Simulation summary

| Compound | Space group | Case | Method | Cell volume per atom [Å3/atom] | observed |
|---|---|---|---|---|---|
| InHF₂ | No. 123 | - | PBE | 16.9 | - |
| scheelite HfGeO₄ | - | - | PBE | 10.5 | volume = 10.34 Å³/atom (diffraction) |
| Li8SiGeO8 | Amm2 | +1.6% uniaxial strain along [010] | rigid-ion Morse (force field) | 9.6 | - |
| ordered Mg₀.₂₅Zn₀.₇₅O | No. 156 | - | AM05 | 12.0 | - |
| cubic CaTiO3 | Pm-3m | - | r2SCAN | 11.5 | CaTiO3 (Pnma): volume = 11.17 Å³/atom (diffraction) |
| PdBi | No. 194 | - | PBEsol | 23.0 | volume = 22.04 Å³/atom (diffraction) |
| layered perovskite K₂NiF₄ | - | - | PBEsol | 14.7 | volume = 14.99 Å³/atom (diffraction) |
| MgSnN₂ | No. 156 | - | revPBE | 15.1 | - |
| rutile-type NiF₂ | - | under biaxial strain of +0.8% in the (001) plane | MACE-MPA-0 (machine-learned potential) | 11.5 | unstrained NiF2 (P42/mnm): volume = 11.11 Å³/atom (diffraction) |
| Sr₂TiNbO₆ | No. 123 | uniaxial strain ε = -1.2% along [001] | PET-MAD-S 1.6 (machine-learned potential) | 12.5 | - |
| ZnMn₃S₄ | No. 164 | at a pressure of 1.5 GPa | SevenNet-l3i5 (machine-learned potential) | 16.6 | - |
| Hf₃Nb₃C₄ | No. 156 | - | MACE-MPA-0 (machine-learned potential) | 14.2 | - |
| Janus PtSSe | - | - | vdW-DF-cx | 19.2 | - |
| Ag₂CuO₂ | No. 166 | - | RPBE | 13.1 | - |
| ilmenite-type ZnTiO3 | R-3 | - | rigid-ion Morse (force field) | 10.4 | - |
| body-centered cubic Ag | - | - | PBEsol | 17.1 | Ag (Fm-3m): volume = 17.05 Å³/atom (293 K, diffraction) |